Formula, Space group, Case, Functional, Remark, Result, experiment
trigonal Hg2CdTe2S, P3m1, -, r2SCAN+rVV10, -, shear modulus 13 GPa; Young's modulus 37 GPa, -
orthorhombic Mg8Sn, Cmcm, (010) surface plane, r2SCAN, -, work function 3.63 eV, -
hexagonal ScPt2B, P6_222, (11-21) surface plane, r2SCAN, -, surface energy 1.86 J/m², -
tetragonal AgZn2InTe4, I-4, -, HSE06, -, volume 31.4 Å³ per atom, -
Mn2Pt5Ga, Cmmm, (010) surface, r2SCAN, -, surface energy 1.93 J/m², -
AlB2-type HfB2, P6/mmm, (11-20) surface, r2SCAN, -, surface energy 3.76 J/m², -
orthorhombic ZnSc6S4, Cmcm, (130) surface plane, r2SCAN, "on (130), N next to Sc, H to Sc and Zn", energy of NH3's fragments side by side in r2SCAN -2.32 eV, -
rhombohedral Ba2ZnTeO6, R-3m, -, r2SCAN, -, density 6.63 g/cm³; energy above competing phases -41 meV/atom; cohesive energy 4.69 eV/atom, -
rhombohedral Tl2SrTe2, R-3m, -, "derived from HSE06, and from the study of doping limits (r2SCAN+rVV10, against HSE06's band edges)", -, span between the two doping limits 1.34 eV, -
orthorhombic Ni2BiS, Pmma, neutral vacant sulfur site, r2SCAN, -, change of the net moment by a vacancy 0.00 μB, -
tetragonal zinc orthotitanate, -, -, r2SCAN+rVV10, -, volume 10.7 Å³ per atom, volume 10.81 Å³/atom (diffraction)
monoclinic Sc2Zr3C4, C2/m, -, PBEsol, -, net moment 0.00 μB per atom, -
Co2SnAs, P21/c, -, r2SCAN+rVV10, -, computed band gap 0.00 eV, -
orthorhombic SrInBi, Pnma, -, HSE06 with spin-orbit coupling, -, narrowing of HSE06's band gap by spin-orbit coupling 0.00 eV, -
tetragonal Ti2WGa, P4/mmm, (110) surface plane, r2SCAN, -, surface energy 2.35 J/m², -
monoclinic Ni3RhGe4, Pm, -, r2SCAN, -, bulk modulus 157 GPa, -